Calculations on cubic Y4SbTe3 [Pm-3m, cubic] with r2SCAN yield an electrical resistivity due to phonon scattering at 300 K in the direction of highest conductivity, calculated with r²SCAN of 34.92 uOhm cm, a r2SCAN electrical resistivity anisotropy ratio (max/min) of 1.00, an electrical resistivity due to phonon scattering at 77 K, calculated with Ziman's formula and the r2SCAN functional of 7.26 uOhm cm, a temperature coefficient of the phonon-limited resistivity at 300 K in r2SCAN of 0.344 % per K, a τ_Drude (300 K, r2SCAN) of 5.7 fs and a ħω_p (r²SCAN) of 4.96 eV.
With r²SCAN, from the optical spectrum, we obtain for Pa2Fe3Co [P63/mmc] an ω_p,intra of 2.93 eV.
With r²SCAN+rVV10, we obtain for tetragonal HgAu2O4 [I41/a, tetragonal] an average volume per atom of 13.0 Å^3/atom.
With PBEsol, we obtain for monoclinic HfTeS [C2/m, monoclinic] a formation energy of -1.20 eV atom⁻¹.
Calculations on orthorhombic Gd2HfO5 [Cmcm, orthorhombic] with r2SCAN yield an average volume per atom of 16.0 Å^3/atom.
With r2SCAN, we obtain for Zr3Al3C [Fd-3m] an average volume per atom of 17.0 Å^3/atom.
Calculations on triclinic LuS2 [P-1, triclinic] (temperature: 300) with Boltzmann equation in PET-MAD, on a structure that the potential relaxed and DFT didn't yield a mean lattice thermal conductivity κ_L at 300 K (BTE, machine learning potential) of 4.25 W/m·K, a BTE-calculated κ_latt in the direction of easiest heat flow at 300 K (ML interatomic potential) of 5.60 W/m·K, a Boltzmann-transport lattice thermal conductivity κ_l along the poorest-conducting direction at 300 K from a machine-learned force field of 2.50 W/m·K, a lattice thermal conductivity anisotropy ratio κ_max/κ_min at 300 K (BTE, machine-learned potential) of 2.24, an average isotopically pure lattice thermal conductivity at 300 K (BTE, machine-learning potential) of 4.27 W/m·K and a phonon ⟨Γ/ω⟩ at 300 K (MLIP, BTE) of 1.97 %.
Calculations on BiScSe2 [R-3m] with r²SCAN+rVV10 yield a minimum principal-axis plasma energy ħω_p,min of 0.72 eV, a ratio of the second-largest to the largest principal plasma energy of 1, a flat-surface solar absorptance of 53 %, a visible light transmittance of a film 10 nm thick of 37 %, a −ε_1/ε_2 at 633 nm of 0.00 and an optical reflectivity at a wavelength of 633 nm of 37 %.
Calculations on tetragonal PbPt2S3(103) [P41212, tetragonal] with r2SCAN yield a surface formation energy of 0.72 J/m^2.
With r²SCAN+rVV10, we obtain for wurtzite beryllium oxide a theoretical band gap of 8.54 eV. When it is measured, the band gap is 10.63 eV (wurtzite, 77 K, direct).
With r²SCAN+rVV10, we obtain for orthorhombic InGa2N3 [Imm2, orthorhombic] (temperature: 300) a κ_L,c(300 K) from DFT (r2SCAN) + phonon BTE of 78.45 W/m·K.
With an independent-particle absorption spectrum (r²SCAN+rVV10, shifted to HSE06's gap), we obtain for chalcopyrite zinc silicon arsenide a theoretical absorption onset offset E_onset − E_g of 0.51 eV, an optical anisotropy Δn (589 nm) of 0.100 and a 589 nm refractive index of 3.72. When it is measured, the refractive index is 3.1 (experimental value quoted from a compilation).
Calculations on monoclinic Na2GeBrCl3 [Cm, monoclinic] with r²SCAN+rVV10 yield a magnetic moment per atom of 0.00 μB per atom.
Calculations on orthorhombic BaTa3Nb5O14 [Pmc21, orthorhombic] (gap: own, wavelength: 248, period: 100, width: 30, height: 150) with Meep, on r²SCAN yield a wire-grid polarizer extinction ratio at 248 nm of 35.9 dB and an optical transmission through the wire-grid polarizer (WGP) at 248 nm of 40 %.
With r2SCAN, we obtain for tetragonal CoNiBe6 [P4/mmm, tetragonal] a K_0 of 154 GPa.
Calculations on vanadium dioxide(M) (temperature: 300) with Boltzmann equation in r²SCAN+U yield a mean phonon Γ/ω (r2SCAN+U, 300 K) of 4.1 % and a proportion of κ_lat due to intermode phonon tunnelling at 300 K (Boltzmann transport, r²SCAN+U) of 17.82 %.
Calculations on TiBe2C2 [P-3m1] with r2SCAN yield a K_0 of 233 GPa.
With r2SCAN, we obtain for monoclinic NaSrCaGeN3 [C2/c, monoclinic] a formation energy of -0.59 eV atom⁻¹.
With r2SCAN, we obtain for orthorhombic MgCd2S3(010) [Cmc21, orthorhombic] a surface formation energy of 0.49 J/m^2.
With r2SCAN, we obtain for the (310) surface of CuAl2-type Ta2Ni [I4/mcm] (no spin) a workfunction of 4.16 eV.
Calculations on Cu3VO4 [I-42m] with r²SCAN+U yield a mass density of 5.52 g/cm^3.
Calculations on orthorhombic Sc3TiTa [Pnma, orthorhombic] with r2SCAN yield a Fermi velocity (RMS average) of 1.80 10⁵ m/s, a plasma frequency along the a axis of 1.90 eV, a Drude plasma frequency for E ∥ b of 1.42 eV and a ħω_p,c of 0.93 eV.
With r²SCAN+rVV10, we obtain for tetragonal SiSe4 [P-4, tetragonal] a magnetic moment per atom of 0.00 μB per atom.
With r²SCAN+rVV10, we obtain for trigonal TlSbAsO6 [P312, trigonal] a magnetic moment per atom of 0.00 μB per atom.